First-principles data

| compound | space group | system | theory | remark | result | lab value |
|---|---|---|---|---|---|---|
| CaNb2O6 | C2/m, monoclinic | - | HSEsol | - | bulk modulus B0 108 GPa | - |
| BaTa2O6 | P-31m, trigonal | +1.6% biaxial strain in the (0001) plane | PET-OMat-S (machine-learned potential) | - | ΔE vs. the undeformed cell 6.815 meV atom⁻¹; direction-averaged in-plane stress σip (positive for tension) 4.237 GPa | - |
| Ba2Mg2SeS3 | Pmm2 | +2% uniaxial strain along [001], other dimensions held | DFT-r2SCAN | - | calculated direct gap Eg,dir 2.577 eV | - |
| Zr2O | P-3m1, trigonal | - | DFT-r2SCAN | - | electrical resistivity at 300 K 24.1 micro-ohm cm | - |
| Ga2AlPAs2 | Cm, monoclinic | - | DFT (LDA) | - | volume per atom 21.4 A^3/atom | - |
| α-AgGaO2 | R-3m | +3% uniaxial strain along [1-100], other dimensions held | DFT-HSE06 | - | calculated direct gap Eg,dir 3.360 eV | unstrained AgGaO2 (β, cristobalite structure, Pna21): band gap = 2.18 eV |
| ReNi8 | I4/mmm, tetragonal | - | DFT-r2SCAN | without LO-TO splitting | maximum zone-center phonon frequency (no LO-TO splitting) 299 cm-1 | - |
| IrRhZnGa | F-43m | - | MACE-MPA-0 (machine-learned potential) | - | bulk modulus B0 197 GPa | - |
| Sr4SiGeO8 | F222, orthorhombic | - | DFT (LDA) | - | calculated direct gap Eg,dir 3.627 eV | - |
| tetragonal Ag2CdI4 | I-42m, tetragonal | - | GFN1-xTB (tight binding) | without LO-TO splitting | maximum zone-center phonon frequency (no LO-TO splitting) 156 cm-1 | - |
| Cd2SeTe | R-3m, rhombohedral | - | DFT (LDA) | - | near-Fermi-level density of states (DOS, window half-width ≈ 0.2 eV) 0.368 states/eV per atom | - |
| AuSeCl | P-1 | - | HSE06+D3(BJ) | - | calculated band gap 1.17 eV | - |
| Si5C3 | Amm2, orthorhombic | at 8 GPa | PBEsol+D3(BJ) | - | calculated band gap 0.00 eV | - |
| La3Tl3S3TeSe2 | Cm, monoclinic | - | r2SCAN0 | - | calculated band gap 3.26 eV | - |
| YScCu2Ga2 | P-3m1, trigonal | at 9 GPa | DFT-r2SCAN | - | near-Fermi-level density of states (DOS, window half-width ≈ 0.2 eV) 0.376 states/eV per atom | - |
| MgCd3S3Se | P3m1, trigonal | at 1 GPa | SG4 | without LO-TO splitting | maximum zone-center phonon frequency (no LO-TO splitting) 324 cm-1 | - |
| SrMn2Sb2 | P-3m1 | -1% biaxial strain in the (0001) plane | DFT-r2SCAN | not the ground state; doubtful: it relaxed to a cell whose proportions differ from the given one's by over 8% | near-Fermi-level density of states (DOS, window half-width ≈ 0.2 eV) 0.267 states/eV per atom; spin polarization near the Fermi level -58.27 %; maximum local spin moment 4.564 μ_B; ΔE vs. the undeformed cell 1.841 meV atom⁻¹; direction-averaged in-plane stress σip (positive for tension) -0.978 GPa | - |
| BaIrPdO6 | P312, trigonal | -1.6% biaxial strain in the (0001) plane | MS1 | - | maximum local spin moment 1.403 μ_B; ΔE vs. the undeformed cell 5.136 meV atom⁻¹; direction-averaged in-plane stress σip (positive for tension) -3.230 GPa | - |
| Na2YSbO4 | P2/m, monoclinic | - | DFT-r2SCAN | - | hole effective mass (harmonic mean over directions) 0.989 m0 | - |
| IrIn6 | P4/mmm | +1.5% biaxial strain in the (110) plane | PET-MAD-S 1.6 (machine-learned potential) | - | ΔE vs. the undeformed cell 2.335 meV atom⁻¹; direction-averaged in-plane stress σip (positive for tension) 1.009 GPa | - |
| Y2GaSb4 | P-4m2, tetragonal | - | optB88-vdW | - | near-Fermi-level density of states (DOS, window half-width ≈ 0.2 eV) 0.418 states/eV per atom | - |
| SrZnO2 | Cmcm, orthorhombic | on the lattice of BaZnO2 | DFT-PBEsol | - | calculated band gap 1.61 eV | SrZnO2 (Pnma): band gap = 3.95 eV (nanostructure, optical absorption edge) |
| InAl4Sb5 | I-4, tetragonal | - | PET-OMAD-S (machine-learned potential) | - | ΔEf -0.11 eV per atom | - |
| K3ClBr2 | P-3m1 | at 0.5 GPa | DFT-PBEsol | - | wavenumber of the lowest-lying optical phonon at the Brillouin zone centre (negative if imaginary) 60.16 cm-1; average high-frequency dielectric constant 2.581; direction-averaged n(0) 1.607; birefringence Δn (ne − no) -0.003 | - |
| MgHgZn2Te4 | P3m1, trigonal | - | DFT-HSE06 | - | wavenumber of the lowest-lying optical phonon at the Brillouin zone centre (negative if imaginary) 25.68 cm-1 | - |
| Sr2AuCuAs2 | P-6m2, hexagonal | - | WC | - | volume per atom 23.3 A^3/atom | - |
| IrAg7 | Fm-3m | +3% biaxial strain in the (001) plane | optB86b-vdW | - | near-Fermi-level density of states (DOS, window half-width ≈ 0.2 eV) 0.393 states/eV per atom; ΔE vs. the undeformed cell 7.820 meV atom⁻¹; direction-averaged in-plane stress σip (positive for tension) 2.230 GPa | - |
| K2ZrCl2I4 | C2/m | - | DFT-PBEsol | - | ΔEf -1.59 eV per atom | - |
| LuTaO4 | P2/c, monoclinic | - | DFT-r2SCAN | - | volume per atom 11.9 A^3/atom | volume = 11.92 Å³/atom (diffraction) |
| Nb5Au | P4/mmm | - | DFT-r2SCAN | without LO-TO splitting | maximum zone-center phonon frequency (no LO-TO splitting) 222 cm-1 | - |
| GaAlP2 | R3m | - | RPA@r2SCAN | - | ΔEf -0.67 eV per atom | - |
| pyrite-type RuTe2 | - | at 3 GPa | PET-OMAD-S (machine-learned potential) | without LO-TO splitting | maximum zone-center phonon frequency (no LO-TO splitting) 237 cm-1 | RuTe2 (Pa-3) at ambient pressure: highest zone-centre phonon = 247 cm⁻¹ (single crystal, 80 K, far-infrared reflectance peak) |